Relaxed structures from a DFT study of Pt on Sr's site in SrBi2Ta2O9 (Cmc21)

They can include metastable forms and reference structures, such as a clean host or a free molecule. Learned potentials proposed many of the starting structures, and made any amorphous part.

A periodic cell (Bi36O162PtSr17Ta36, charge +3, atomic moments summing to 0.9 μB), relaxed in r2SCAN:
252
Lattice="12.5713 8.3291 0 12.5713 -8.3291 0 0 0 -16.6749" pbc="T T T"
O 0.426 0.202 -16.368
Bi 7.548 -1.243 -16.296
Bi 17.613 -1.217 -16.281
Bi 5.062 1.501 -16.294
Bi 20.102 1.536 -16.276
Bi 7.468 4.279 -16.315
Bi 17.657 4.286 -16.285
O 1.751 0.142 -15.665
O 11.043 -5.681 -15.522
O 14.706 -2.647 -15.532
O 14.668 2.901 -15.524
O 10.973 5.63 -15.455
O 10.535 -2.839 -15.366
O 22.977 -0.058 -15.355
O 10.863 -0.002 -15.402
O 10.493 2.815 -15.439
O 14.187 5.729 -15.418
O 14.32 -5.403 -15.275
O 14.303 0.081 -15.34
O 6.337 -2.716 -15.084
O 18.796 -2.736 -15.062
O 6.29 0.065 -15.104
O 18.892 0.067 -15.073
O 6.295 2.831 -15.082
O 18.834 2.844 -15.074
O 3.889 1.534 -14.263
O 21.255 1.858 -14.174
O 12.595 -1.613 -14.057
O 8.637 -1.047 -14.091
O 12.579 3.95 -14.071
O 8.659 4.592 -14.147
O 16.485 4.6 -14.149
Ta 10.5 -6.952 -13.979
Ta 10.483 -1.357 -13.951
O 16.533 -1.019 -14.05
Sr 12.571 1.416 -13.969
Ta 10.492 4.203 -13.993
Ta 14.647 4.2 -13.994
Ta 14.617 -6.887 -13.897
Sr 12.558 -4.114 -13.898
Ta 14.68 -1.347 -13.945
Sr 12.553 7 -13.937
O 12.579 -7.133 -13.835
Bi 7.544 -4.333 -13.505
Bi 17.639 -4.3 -13.488
Bi 5.034 -1.565 -13.508
Bi 20.113 -1.575 -13.511
Bi 7.545 1.21 -13.491
Bi 17.6 1.197 -13.474
O 2.149 -0.155 -12.809
O 14.689 -2.882 -12.737
O 14.697 2.719 -12.739
O 10.467 2.779 -12.669
O 10.814 -5.521 -12.641
O 10.493 -2.772 -12.613
O 14.274 -0.051 -12.566
O 10.885 -0.003 -12.617
O 22.978 -0.002 -12.627
O 14.259 5.504 -12.593
O 10.876 5.56 -12.627
O 14.399 -5.634 -12.514
O 6.298 -2.868 -12.3
O 18.842 -2.882 -12.316
O 6.278 -0.097 -12.304
O 18.885 -0.099 -12.286
O 6.3 2.672 -12.316
O 18.856 2.678 -12.304
O 8.607 -4.505 -11.258
O 12.602 -3.946 -11.266
O 3.948 -1.775 -11.298
O 21.193 -1.789 -11.295
O 8.631 1.021 -11.32
O 16.521 1.019 -11.304
O 12.579 1.65 -11.273
O 12.569 7.212 -11.277
O 16.557 -4.487 -11.239
Ta 10.453 -4.169 -11.184
Ta 2.102 -1.389 -11.209
Sr 12.56 -1.391 -11.151
Ta 23.036 -1.394 -11.188
Ta 10.474 1.397 -11.194
Ta 14.672 1.401 -11.193
Sr 12.568 4.174 -11.185
Sr 12.551 -6.911 -11.146
Ta 14.709 -4.127 -11.149
Bi 7.539 -1.214 -10.732
Bi 17.602 -1.197 -10.706
Bi 5.039 1.579 -10.705
Bi 20.11 1.576 -10.713
Bi 7.561 4.353 -10.694
Bi 17.602 4.357 -10.722
O 2.122 0.139 -9.991
O 10.492 -2.727 -9.854
O 14.703 -2.626 -9.944
O 23.026 0.043 -9.861
O 10.453 2.837 -9.883
O 14.698 2.896 -9.947
O 10.862 -5.521 -9.823
O 14.297 -5.446 -9.764
O 10.863 0.05 -9.823
O 14.287 0.1 -9.786
O 10.881 5.589 -9.825
O 14.274 5.637 -9.802
O 6.303 -2.672 -9.524
O 18.852 -2.666 -9.521
O 6.285 0.105 -9.526
O 18.871 0.109 -9.51
O 6.32 2.87 -9.507
O 18.841 2.875 -9.509
O 12.58 -7.163 -8.479
O 12.584 -1.6 -8.475
O 8.624 -0.998 -8.492
O 16.528 -0.978 -8.485
O 3.966 1.773 -8.507
O 21.187 1.781 -8.489
O 12.573 3.932 -8.483
O 8.626 4.567 -8.519
O 16.523 4.57 -8.5
Ta 10.463 -6.918 -8.409
Ta 14.684 -6.919 -8.424
Sr 12.564 -4.142 -8.382
Ta 10.469 -1.361 -8.397
Ta 14.677 -1.352 -8.398
Sr 12.563 1.409 -8.397
Ta 10.478 4.193 -8.413
Ta 14.676 4.19 -8.426
Sr 12.569 6.969 -8.402
Bi 5.035 -1.553 -7.954
Bi 7.549 1.22 -7.963
Bi 17.605 1.232 -7.952
Bi 7.552 -4.338 -7.949
Bi 17.603 -4.334 -7.944
Bi 20.111 -1.543 -7.949
O 14.687 -2.854 -7.156
O 2.131 -0.106 -7.192
O 14.696 2.699 -7.151
O 10.48 -2.791 -7.062
O 23.037 -0.023 -7.079
O 10.457 2.75 -7.086
O 10.873 -5.564 -7.044
O 14.297 -5.623 -6.997
O 10.882 -0.005 -7.03
O 14.265 -0.04 -6.999
O 10.876 5.538 -7.043
O 14.267 5.496 -7.019
O 6.306 -2.858 -6.747
O 18.852 -2.856 -6.745
O 6.284 -0.073 -6.747
O 18.87 -0.071 -6.736
O 6.318 2.701 -6.739
O 18.842 2.705 -6.727
O 8.617 -4.546 -5.726
O 16.542 -4.548 -5.733
O 12.586 -3.95 -5.676
O 3.965 -1.79 -5.737
O 21.188 -1.764 -5.717
O 8.632 0.997 -5.701
O 16.518 0.999 -5.71
O 12.578 1.65 -5.675
Ta 14.687 6.923 -5.666
O 12.587 7.189 -5.687
Sr 12.573 -6.939 -5.628
Ta 10.465 -4.196 -5.621
Ta 14.686 -4.184 -5.63
Sr 12.568 -1.415 -5.626
Ta 10.478 1.398 -5.624
Ta 14.67 1.384 -5.648
Sr 12.567 4.171 -5.622
Ta 10.465 6.932 -5.637
Bi 7.582 -1.182 -5.214
Bi 17.576 -1.193 -5.201
Bi 20.12 1.55 -5.167
Bi 5.038 1.578 -5.188
Bi 7.555 4.346 -5.205
Bi 17.622 4.337 -5.218
O 14.694 -2.665 -4.393
O 2.155 0.114 -4.42
O 14.701 2.888 -4.37
O 10.846 -5.552 -4.258
O 10.487 -2.764 -4.277
O 10.892 0.021 -4.255
O 23.06 0.008 -4.287
O 10.467 2.829 -4.287
O 10.88 5.58 -4.264
O 14.323 -5.449 -4.181
O 14.272 0.073 -4.221
O 14.288 5.637 -4.233
O 6.349 -2.718 -3.979
O 18.826 -2.706 -3.982
O 6.276 0.053 -3.97
O 18.867 0.063 -3.963
O 6.328 2.858 -3.983
O 18.848 2.858 -3.965
O 12.615 -7.154 -2.997
O 8.633 -1.017 -2.972
O 16.527 -1.01 -2.952
Sr 12.565 -4.163 -2.884
O 12.586 -1.646 -2.883
Ta 10.479 -1.353 -2.873
Ta 14.678 -1.361 -2.883
Ta 2.106 1.343 -2.881
O 21.215 1.677 -2.94
O 3.938 1.803 -2.946
O 12.583 3.962 -2.907
Ta 14.681 4.167 -2.893
O 8.641 4.579 -2.932
O 16.509 4.578 -2.924
Sr 12.555 6.977 -2.934
Sr 12.57 1.417 -2.832
Ta 23.066 1.369 -2.825
Ta 10.478 4.214 -2.837
Bi 17.649 -4.342 -2.458
Bi 5.135 -1.531 -2.509
Bi 20.034 -1.531 -2.479
Bi 7.498 -4.342 -2.442
Bi 7.584 1.224 -2.381
Bi 17.571 1.213 -2.367
O 2.235 -0.21 -1.701
O 14.712 -2.943 -1.634
O 14.678 2.705 -1.595
O 10.806 -5.541 -1.511
O 10.45 -2.798 -1.477
O 23.142 -0.085 -1.488
O 10.871 -0.022 -1.488
O 10.492 2.766 -1.519
O 14.306 -0.086 -1.442
O 14.204 5.541 -1.426
O 10.925 5.601 -1.441
O 14.3 -5.781 -1.28
O 6.324 -2.857 -1.216
O 18.823 -2.841 -1.205
O 6.313 -0.095 -1.214
O 18.853 -0.082 -1.195
O 6.346 2.711 -1.209
O 18.836 2.696 -1.183
O 12.596 -4.065 -0.198
Ta 2.276 -1.461 -0.185
O 8.624 1.033 -0.204
O 16.536 1.031 -0.182
O 8.564 -4.522 -0.051
O 16.63 -4.491 -0.122
Ta 10.36 -4.142 -0.095
Ta 14.839 -4.099 -0.077
O 21.047 -1.7 -0.086
Sr 12.578 -1.38 -0.063
Ta 22.825 -1.395 -0.056
Ta 10.473 1.376 -0.079
Ta 14.681 1.381 -0.077
O 12.584 1.588 -0.15
Sr 12.564 4.096 -0.081
Pt 12.689 -6.086 -0.038
O 4.055 -1.677 -0.019

A periodic cell (Bi16O72PtSr7Ta16, charge +4), relaxed in r2SCAN with forces of up to 0.56 eV/Å left:
112
Lattice="0 0 -11.1166 0 11.1055 -5.5583 12.5713 -2.7764 0" pbc="T T T"
O 10.364 8.23 -15.352
O 1.62 8.471 -15.43
O 6.347 8.348 -15.127
O 8.653 4.54 -14.188
Ta 10.486 4.198 -14.059
Ta 2.084 7.011 -14.06
O 3.923 7.362 -14.148
O 0.012 6.698 -14.04
Sr 12.523 6.976 -13.934
Bi 5.089 3.955 -13.63
Bi 7.548 6.735 -13.577
Bi 5.049 9.517 -13.605
O 2.175 5.434 -12.775
O 10.446 2.703 -12.677
O 10.838 5.515 -12.631
O 1.694 8.235 -12.602
O 10.388 8.312 -12.618
O 1.643 2.611 -12.472
O 6.361 2.694 -12.377
O 6.268 5.46 -12.365
O 6.334 8.246 -12.354
O 8.59 0.981 -11.303
O 4.043 3.813 -11.273
Ta 2.278 4.25 -11.281
O 0.012 4.343 -11.329
O 8.585 6.544 -11.295
O 3.963 9.299 -11.346
O 0.005 9.946 -11.273
Ta 10.355 1.451 -11.227
Pt 0.076 2.34 -11.188
Sr 12.551 4.188 -11.207
Ta 10.419 6.894 -11.213
Ta 2.118 9.673 -11.247
O 0.32 0.301 -10.923
Bi 7.533 -1.277 -10.813
Bi 5.073 1.493 -10.826
Bi 7.491 4.308 -10.821
Bi 5.026 7.122 -10.842
O 1.602 0.089 -10.158
O 11.07 -0.081 -9.949
O 1.568 2.776 -9.916
O 10.844 5.526 -9.853
O 2.123 5.598 -9.944
O 10.466 2.724 -9.826
O 10.455 8.296 -9.823
O 1.726 8.374 -9.836
O 6.279 0.051 -9.6
O 6.294 2.817 -9.573
O 6.212 5.589 -9.576
O 6.328 8.379 -9.604
O 3.822 1.617 -8.788
O 8.688 -0.907 -8.66
O 8.628 4.521 -8.474
O 0.014 6.725 -8.503
Sr 12.542 6.941 -8.526
O 3.932 7.313 -8.545
Ta 10.486 -1.43 -8.439
Ta 2.005 1.391 -8.392
Ta 10.459 4.202 -8.373
Ta 2.107 6.934 -8.443
O 12.543 -1.611 -8.296
Sr 12.538 1.429 -8.336
Bi 7.528 1.208 -8.053
Bi 7.466 6.745 -8.099
Bi 5.117 9.556 -8.116
Bi 5.032 3.984 -8.034
O 2.148 -0.194 -7.315
O 2.104 5.47 -7.165
O 10.785 -0.003 -7.082
O 1.808 2.701 -7.054
O 10.509 2.761 -7.06
O 10.575 8.196 -7.057
O 10.926 5.566 -7.009
O 1.65 8.299 -7.004
O 6.294 -0.117 -6.821
O 6.251 2.651 -6.809
O 6.237 5.428 -6.823
O 6.283 8.213 -6.827
Ta 2.286 9.643 -5.771
O 8.575 1.038 -5.712
O 3.979 3.765 -5.713
Sr 12.549 4.039 -5.667
O 0.027 4.295 -5.715
O 8.466 6.582 -5.717
Sr 12.526 -1.376 -5.631
Ta 10.419 1.323 -5.644
Ta 2.137 4.151 -5.621
Ta 10.239 6.92 -5.639
O 4.053 9.434 -5.577
Bi 7.525 -1.224 -5.328
Bi 7.496 4.221 -5.285
Bi 4.998 1.547 -5.236
Bi 5.103 7.023 -5.235
O 2.178 0.11 -4.477
O 10.968 5.592 -4.351
O 2.099 5.667 -4.416
O 10.526 2.785 -4.32
O 10.815 -0.001 -4.231
O 1.755 2.855 -4.216
O 6.268 0.014 -4.023
O 6.313 2.795 -4.036
O 6.271 5.558 -4.032
O 0.056 1.123 -3.039
Sr 12.559 1.4 -2.951
O 3.926 1.791 -2.961
Ta 2.091 1.32 -2.925
Ta 10.513 -1.46 -2.841
O 8.709 -1.015 -2.778
Bi 7.547 1.162 -2.508
O 2.24 -0.215 -1.712
O 11.07 -0.146 -1.367
O 6.292 -0.113 -1.27

A periodic cell (Bi36O162PtSr17Ta36, charge +4), relaxed in r2SCAN with forces of up to 0.12 eV/Å left:
252
Lattice="12.5713 8.3291 0 12.5713 -8.3291 0 0 0 -16.6749" pbc="T T T"
O 12.898 -8.003 -16.443
Bi 7.536 -1.227 -16.305
Bi 17.616 -1.207 -16.295
Bi 5.062 1.513 -16.332
Bi 20.102 1.535 -16.303
Bi 7.465 4.282 -16.328
Bi 17.665 4.288 -16.307
O 1.614 0.134 -15.713
O 11.081 -5.599 -15.478
O 14.716 -2.715 -15.48
O 10.491 2.842 -15.474
O 14.657 2.897 -15.524
O 10.97 5.656 -15.456
O 14.129 -5.529 -15.442
O 10.46 -2.785 -15.427
O 10.849 0.029 -15.394
O 22.939 -0.016 -15.388
O 14.31 0.066 -15.369
O 14.192 5.737 -15.424
O 6.338 -2.713 -15.092
O 18.796 -2.726 -15.076
O 6.274 0.075 -15.109
O 18.894 0.07 -15.079
O 6.291 2.835 -15.101
O 18.84 2.854 -15.095
O 3.817 1.629 -14.345
O 21.256 1.898 -14.197
O 8.653 4.594 -14.162
O 16.484 4.604 -14.156
O 12.58 -1.604 -14.096
O 8.626 -1.025 -14.078
O 16.527 -1.014 -14.055
O 12.575 3.965 -14.083
Ta 10.471 -1.331 -13.951
Sr 12.57 1.429 -13.982
Ta 23.059 1.377 -13.976
Ta 10.485 4.207 -14.004
Ta 14.649 4.205 -13.999
Ta 14.572 -6.914 -13.921
Sr 12.553 -4.082 -13.881
Ta 14.677 -1.33 -13.947
Sr 12.539 6.981 -13.935
O 12.544 -7.16 -13.835
Bi 7.545 -4.325 -13.518
Bi 17.628 -4.296 -13.512
Bi 5.035 -1.567 -13.522
Bi 20.102 -1.571 -13.526
Bi 7.539 1.219 -13.509
Bi 17.603 1.209 -13.487
O 2.161 -0.155 -12.848
O 10.495 -2.787 -12.656
O 14.665 -2.843 -12.715
O 14.691 2.73 -12.743
O 10.468 2.772 -12.696
O 14.365 -5.595 -12.599
O 10.81 -5.528 -12.63
O 10.886 -0.004 -12.611
O 14.259 -0.033 -12.585
O 22.934 -0.005 -12.645
O 14.253 5.51 -12.602
O 10.858 5.558 -12.628
O 6.296 -2.858 -12.305
O 18.835 -2.876 -12.326
O 6.27 -0.086 -12.313
O 18.884 -0.09 -12.296
O 6.286 2.678 -12.334
O 18.855 2.687 -12.316
O 8.6 -4.493 -11.261
O 16.54 -4.499 -11.276
O 12.595 -3.94 -11.268
O 3.939 -1.767 -11.309
O 21.184 -1.786 -11.284
O 8.628 1.032 -11.333
O 16.515 1.025 -11.323
O 12.575 1.658 -11.278
O 12.561 7.23 -11.309
Ta 10.445 -4.16 -11.193
Ta 14.698 -4.121 -11.164
Sr 12.559 -1.382 -11.152
Ta 23.024 -1.39 -11.193
Ta 10.468 1.407 -11.2
Ta 14.669 1.411 -11.201
Sr 12.559 4.178 -11.199
Ta 14.666 6.938 -11.217
Sr 12.535 -6.898 -11.148
Bi 7.536 -1.208 -10.752
Bi 17.602 -1.192 -10.728
Bi 5.039 1.582 -10.72
Bi 20.11 1.586 -10.724
Bi 7.555 4.359 -10.717
Bi 17.601 4.361 -10.737
O 2.113 0.142 -10.009
O 14.695 2.901 -9.953
O 10.484 -2.696 -9.892
O 14.712 -2.644 -9.934
O 23.026 0.06 -9.878
O 10.445 2.863 -9.909
O 10.85 -5.496 -9.815
O 14.29 -5.461 -9.803
O 10.854 0.072 -9.821
O 14.289 0.097 -9.804
O 10.887 5.608 -9.828
O 14.26 5.648 -9.817
O 6.304 -2.669 -9.537
O 18.847 -2.664 -9.537
O 6.284 0.109 -9.537
O 18.87 0.113 -9.524
O 6.316 2.877 -9.521
O 18.837 2.883 -9.518
O 12.575 -7.15 -8.489
O 12.584 -1.593 -8.49
O 8.619 -0.995 -8.495
O 16.53 -0.966 -8.492
O 3.963 1.776 -8.522
O 21.185 1.787 -8.5
O 12.569 3.937 -8.496
O 8.629 4.586 -8.531
O 16.512 4.589 -8.521
Ta 10.46 -6.91 -8.417
Ta 14.684 -6.913 -8.442
Sr 12.563 -4.136 -8.393
Ta 10.463 -1.357 -8.409
Ta 14.681 -1.345 -8.41
Sr 12.56 1.412 -8.411
Ta 10.477 4.201 -8.429
Ta 14.67 4.202 -8.44
Sr 12.563 6.984 -8.413
Bi 7.552 -4.317 -7.973
Bi 17.606 -4.323 -7.964
Bi 5.037 -1.545 -7.976
Bi 20.115 -1.541 -7.977
Bi 7.549 1.225 -7.98
Bi 17.604 1.234 -7.978
O 14.685 -2.832 -7.15
O 2.12 -0.092 -7.2
O 14.699 2.718 -7.16
O 10.478 -2.811 -7.1
O 23.034 -0.026 -7.095
O 10.45 2.749 -7.114
O 10.869 -5.579 -7.027
O 14.303 -5.603 -7.028
O 10.877 -0.01 -7.034
O 14.266 -0.026 -7.02
O 10.88 5.542 -7.044
O 14.254 5.511 -7.036
O 6.305 -2.852 -6.768
O 18.853 -2.843 -6.766
O 6.276 -0.059 -6.757
O 6.314 2.708 -6.756
O 18.893 -0.039 -6.744
O 18.855 2.704 -6.745
O 3.962 -1.794 -5.762
O 8.621 -4.539 -5.731
O 16.546 -4.537 -5.74
O 12.585 -3.95 -5.692
O 21.189 -1.765 -5.734
Ta 2.117 -1.403 -5.683
Sr 12.568 -1.408 -5.652
O 8.633 1.008 -5.708
O 16.516 1.007 -5.725
Ta 14.672 1.399 -5.676
O 12.577 1.657 -5.698
Ta 10.464 6.931 -5.657
O 12.583 7.206 -5.677
Sr 12.583 -6.926 -5.649
Ta 10.467 -4.187 -5.631
Ta 14.692 -4.178 -5.648
Ta 10.477 1.412 -5.643
Sr 12.563 4.175 -5.628
Bi 7.576 -1.174 -5.233
Bi 17.588 -1.181 -5.216
Bi 5.041 1.585 -5.212
Bi 20.099 1.567 -5.232
Bi 7.559 4.357 -5.23
Bi 17.613 4.356 -5.227
O 14.678 -2.676 -4.384
O 2.196 0.114 -4.426
O 14.696 2.887 -4.377
O 10.501 -2.718 -4.337
O 10.897 0.043 -4.256
O 23.017 0.039 -4.302
O 10.476 2.851 -4.318
O 10.871 5.6 -4.265
O 14.294 5.639 -4.25
O 10.851 -5.504 -4.205
O 14.323 -5.459 -4.213
O 14.262 0.079 -4.247
O 6.338 -2.701 -4.003
O 18.829 -2.702 -3.999
O 6.275 0.066 -3.983
O 18.882 0.076 -3.978
O 6.327 2.867 -4.002
O 18.853 2.856 -3.982
O 12.628 -7.19 -3.042
O 8.634 -1.011 -2.987
O 16.532 -0.994 -2.997
O 16.515 4.577 -2.95
Sr 12.592 -4.128 -2.927
O 12.589 -1.633 -2.877
Ta 10.477 -1.338 -2.905
Ta 14.681 -1.323 -2.92
Ta 2.104 1.339 -2.906
Ta 23.096 1.343 -2.85
O 3.928 1.83 -2.921
O 12.588 3.98 -2.914
Ta 14.686 4.17 -2.909
O 8.636 4.578 -2.944
Sr 12.56 6.958 -2.935
Sr 12.565 1.432 -2.841
O 21.285 1.789 -2.799
Ta 10.472 4.219 -2.848
Bi 7.513 -4.344 -2.461
Bi 17.655 -4.335 -2.494
Bi 5.146 -1.518 -2.519
Bi 20.032 -1.529 -2.486
Bi 7.589 1.237 -2.405
Bi 17.582 1.232 -2.396
O 2.227 -0.178 -1.682
O 10.429 -2.898 -1.589
O 14.757 -2.903 -1.63
O 10.495 2.741 -1.56
O 14.678 2.721 -1.599
O 10.851 -0.059 -1.474
O 14.32 -0.063 -1.467
O 23.154 -0.125 -1.527
O 10.914 5.58 -1.437
O 14.223 5.557 -1.437
O 11.072 -5.701 -1.349
O 14.214 -5.708 -1.336
O 6.327 -2.84 -1.215
O 18.814 -2.831 -1.216
O 6.322 -0.082 -1.231
O 18.851 -0.071 -1.21
O 6.347 2.724 -1.232
O 18.83 2.709 -1.2
O 12.585 -3.966 -0.198
Ta 2.285 -1.456 -0.188
O 8.614 1.051 -0.216
O 16.544 1.051 -0.191
O 12.581 1.583 -0.166
Pt 12.65 -5.958 -0.054
O 8.584 -4.572 -0.129
O 16.622 -4.519 -0.106
Ta 10.354 -4.099 -0.107
Ta 14.855 -4.062 -0.121
O 21.04 -1.695 -0.106
Ta 22.818 -1.384 -0.066
Sr 12.586 -1.328 -0.069
Ta 10.463 1.385 -0.091
Ta 14.691 1.393 -0.091
Sr 12.565 4.099 -0.089
O 4.063 -1.647 -0.006

A periodic cell (Bi16O72PtSr7Ta16, charge -2), relaxed in r2SCAN with forces of up to 0.18 eV/Å left:
112
Lattice="0 0 -11.1166 0 11.1055 -5.5583 12.5713 -2.7764 0" pbc="T T T"
O 10.402 8.321 -15.441
O 6.283 8.424 -15.122
O 2.2 10.574 -14.849
O 3.948 7.341 -14.161
O 8.585 4.524 -14.113
Ta 10.434 4.176 -14.021
O 0.003 6.704 -13.992
Sr 12.495 6.922 -14.036
Ta 2.087 6.97 -14.014
Bi 5.006 3.975 -13.549
Bi 7.508 6.779 -13.535
Bi 5.001 9.557 -13.545
O 10.433 2.724 -12.722
O 10.457 8.297 -12.705
O 1.727 8.462 -12.746
O 10.82 5.522 -12.644
O 6.29 2.697 -12.369
O 6.248 5.461 -12.355
O 2.211 5.817 -12.431
O 6.279 8.234 -12.35
O 8.638 1.005 -11.306
Pt 1.871 1.311 -11.335
O 3.955 3.802 -11.292
Ta 2.085 4.234 -11.292
Sr 12.564 4.196 -11.271
O 0.032 4.453 -11.343
O 8.606 6.587 -11.318
O 3.947 9.331 -11.314
O 0.005 9.958 -11.323
Ta 10.513 1.339 -11.246
Ta 10.458 6.961 -11.241
Ta 2.092 9.742 -11.219
Bi 4.94 1.602 -10.753
Bi 7.511 4.349 -10.758
Bi 7.524 -1.19 -10.745
Bi 4.995 7.153 -10.745
O 10.503 2.848 -9.964
O 1.685 2.745 -9.917
O 10.899 5.604 -9.869
O 1.686 8.292 -9.914
O 10.487 8.383 -9.931
O 10.878 0.059 -9.836
O 2.094 5.469 -9.758
O 6.256 5.663 -9.563
O 6.279 8.45 -9.559
O 6.241 0.07 -9.537
O 6.289 2.9 -9.55
O 8.645 -1 -8.557
O 3.924 1.747 -8.629
O 8.63 4.568 -8.578
O 3.947 7.339 -8.569
Ta 10.502 -1.368 -8.521
Sr 0.028 4.17 -8.509
Ta 10.485 4.195 -8.488
O 0.008 6.694 -8.49
O 0.038 1.107 -8.405
Ta 2.063 1.305 -8.446
Ta 2.081 6.996 -8.425
Sr 0.029 9.788 -8.428
Bi 7.517 1.205 -7.989
Bi 5.014 3.989 -7.997
Bi 7.543 6.771 -7.969
Bi 4.98 9.544 -7.945
O 10.457 2.729 -7.177
O 1.741 2.86 -7.199
O 10.455 8.234 -7.198
O 10.881 -0.025 -7.104
O 10.885 5.517 -7.099
O 1.71 8.356 -7.108
O 2.124 5.634 -6.994
O 6.261 -0.093 -6.774
O 2.192 0.226 -6.826
O 6.277 2.679 -6.799
O 6.268 5.453 -6.802
O 6.274 8.235 -6.781
O 8.607 1.022 -5.802
O 3.971 3.807 -5.767
O 8.645 6.544 -5.81
O 3.912 9.364 -5.768
Sr 12.554 -1.397 -5.726
Ta 10.462 1.362 -5.717
Ta 2.112 4.142 -5.7
Sr 12.539 4.146 -5.724
O 0.004 4.392 -5.728
Ta 10.508 6.959 -5.695
O 0.008 9.864 -5.657
Ta 2.045 9.739 -5.536
Bi 7.544 -1.202 -5.169
Bi 5.01 1.559 -5.195
Bi 7.525 4.356 -5.214
Bi 4.987 7.144 -5.192
O 1.734 2.65 -4.483
O 10.48 2.809 -4.378
O 1.681 8.144 -4.428
O 10.83 0.017 -4.344
O 10.839 5.543 -4.319
O 2.082 -0.081 -4.197
O 2.098 5.411 -4.161
O 6.28 0.118 -4
O 6.283 2.883 -4.02
O 6.253 5.659 -4.019
O 8.638 -1.024 -3.009
O 0.008 1.237 -3.009
Sr 12.489 1.416 -2.982
O 3.951 1.727 -3.025
Ta 10.51 -1.362 -2.865
Ta 2.064 1.49 -2.923
Bi 7.543 1.209 -2.395
O 1.876 3.22 -1.912
O 2.074 -0.103 -1.611
O 10.819 0.025 -1.574
O 6.278 -0.11 -1.232

A periodic cell (Bi16O72PtSr7Ta16, charge +1, atomic moments summing to 0.9 μB), relaxed in r2SCAN with forces of up to 0.19 eV/Å left:
112
Lattice="0 0 -11.1166 0 11.1055 -5.5583 12.5713 -2.7764 0" pbc="T T T"
O 10.213 8.464 -15.575
O 1.636 8.417 -15.448
O 6.314 8.42 -15.126
O 3.942 7.355 -14.168
O 8.644 4.552 -14.117
O -0.001 6.702 -14.1
Ta 10.489 4.197 -14.047
Ta 2.104 6.967 -14.026
Sr 0.019 9.682 -13.96
Bi 5.043 9.56 -13.553
Bi 5.001 3.976 -13.517
Bi 7.529 6.755 -13.547
O 10.469 2.57 -12.864
O 10.483 8.19 -12.792
O 2.128 5.507 -12.743
O 1.737 2.754 -12.634
O 10.863 5.438 -12.595
O 1.718 8.29 -12.642
O 6.315 2.698 -12.32
O 6.259 5.47 -12.327
O 6.295 8.235 -12.346
O 8.713 0.944 -11.403
O 3.959 9.382 -11.379
Ta 10.53 1.431 -11.282
O 3.954 3.811 -11.338
O 0.003 4.461 -11.33
O 8.624 6.563 -11.345
O 12.554 7.144 -11.273
Ta 2.102 4.146 -11.223
Ta 10.472 6.898 -11.202
Sr 0.064 6.973 -11.193
Ta 2.119 9.742 -11.235
Pt 11.974 -1.441 -10.755
Bi 7.517 -1.222 -10.813
Bi 5.069 1.56 -10.778
Bi 7.528 4.349 -10.766
Bi 5.043 7.121 -10.781
O 10.427 2.836 -9.989
O 10.44 8.443 -10.021
O 2.353 0.06 -9.93
O 2.11 5.651 -9.948
O 10.961 0.058 -9.809
O 1.758 2.862 -9.804
O 10.844 5.601 -9.816
O 1.736 8.405 -9.844
O 6.295 0.107 -9.572
O 6.271 5.66 -9.57
O 6.298 8.422 -9.56
O 6.308 2.88 -9.549
O 12.535 -1.764 -8.824
O 12.557 3.933 -8.553
O 8.586 -0.978 -8.451
Ta 2.18 1.413 -8.5
O 3.999 1.767 -8.455
O 8.647 4.558 -8.501
O 3.944 7.355 -8.48
Ta 10.375 -1.389 -8.356
Sr 0.045 4.198 -8.422
Ta 10.485 4.158 -8.424
Ta 2.102 6.985 -8.435
Sr 0.025 9.74 -8.43
Bi 7.524 1.251 -7.96
Bi 5.024 3.998 -7.966
Bi 7.526 6.769 -8.002
Bi 5.022 9.543 -7.993
O 10.324 8.067 -7.344
O 1.975 -0.043 -7.196
O 10.476 2.633 -7.225
O 2.08 5.489 -7.177
O 1.642 2.7 -7.089
O 10.93 -0.127 -7.031
O 10.945 5.468 -7.006
O 1.604 8.312 -7.044
O 6.281 -0.09 -6.777
O 6.296 2.699 -6.757
O 6.264 5.47 -6.781
O 6.323 8.274 -6.778
O 8.657 0.969 -5.789
O 3.942 3.766 -5.81
O 8.597 6.533 -5.758
O 3.955 9.321 -5.797
O 12.563 1.604 -5.739
Ta 2.098 4.129 -5.682
Ta 10.408 6.922 -5.731
O 12.526 7.649 -5.701
Ta 2.149 9.769 -5.675
Sr 0.056 1.352 -5.597
Ta 10.497 1.37 -5.638
Sr 0.04 6.879 -5.641
Bi 7.535 -1.194 -5.213
Bi 4.997 1.557 -5.16
Bi 7.505 4.311 -5.204
Bi 5.038 7.109 -5.203
O 10.446 2.901 -4.469
O 2.152 0.102 -4.434
O 2.104 5.618 -4.411
O 1.722 2.826 -4.293
O 10.91 5.654 -4.294
O 10.876 0.102 -4.193
O 6.285 0.092 -3.993
O 6.285 2.866 -3.988
O 6.257 5.637 -3.997
O 0.021 1.115 -3.067
O 3.948 1.78 -3
Ta 10.511 -1.43 -2.882
O 8.691 -0.934 -2.943
Sr 0.074 4.164 -2.853
Ta 2.083 1.404 -2.838
Bi 7.564 1.213 -2.436
O 2.204 -0.143 -1.698
O 11.038 -0.378 -1.27
O 6.272 -0.065 -1.215
